Pt5IrWMo in #38, 1 + 1 superlattice
functional: DFT (r2SCAN)
formation energy from the elements: -0.23 eV/atom

CoMnSi in #62
functional: DFT (r2SCAN)
DOS within ~0.4 eV of EF: 0.318 states/eV per atom
near-EF spin polarization: -11.27 %
highest spin moment of any atom: 3.439 μ_B
lab value: ordered moment 2.2 μB (for Mn, roughly, in the non-collinear state)

IrFeRh6 in #164, 2 + 2 superlattice
functional: DFT (r2SCAN)
net magnetization: 0.65 μB/atom

La2SeSF2 in #11, 2 + 2 superlattice
functional: DFT-PBEsol
calculated E_gap: 1.13 eV

Pt2B in #194
functional: vdW-DF3-opt1
volume: 12.7 Å^3/atom

RbCsBr2Cl4 in #166, 1 + 1 superlattice
functional: MS2
average electron effective mass: 1.22 m_0

CdSiN2 in I-42d
functional: LAK
harmonic mean of the directional hole effective masses: 1.105 m_0

Ti2FeRh in Fm-3m
functional: WC
net magnetization: 0.13 μB/atom

MnCuNaTe2 in #156
functional: SCAN
remark: doubtful: it includes the strain energy of another functional's geometry
formation energy from the elements: -0.52 eV/atom

Fe3MnZr4 in #123
functional: DFT-PBEsol
remark: doubtful: the average over energy may be far from the value at the Fermi level itself, and can even change the other way
DOS within ~0.4 eV of EF: 0.768 states/eV per atom

SnAgCo2 in #123
functional: DFT (LDA)
bulk modulus B: 185 GPa

HfCs2F4Br2 in #12
functional: DFT-PBEsol
average electron effective mass: 2.18 m_0